simple cubic Ge | DFT (r2SCAN) | elastic modulus C44 17.32 GPa | Poisson's ratio (Hill) 0.331 | polycrystalline longitudinal sound velocity 4.391 km/s | vt (polycrystal) 2.206 km/s | Debye temperature derived from elastic moduli 275.4 K; vs measured: Ge (Fd-3m): Poisson's ratio 0.207 (isotropic average of measured elastic constants), longitudinal speed of sound 5400 m/s, or 5.4 km/s (low frequency), transverse speed of sound 3.18 km/s (298 K, quasi-isotropic), Debye temperature 375 K (single crystal, from elastic constants, measured elastic constants)
HfW2Mo3N6 (P-3m1) | PET-OMAD-S (machine-learned potential) | elastic modulus C44 258.5 GPa | Poisson's ratio (Hill) 0.253 | polycrystalline longitudinal sound velocity 6.913 km/s | vt (polycrystal) 3.977 km/s | Debye temperature derived from elastic moduli 607.7 K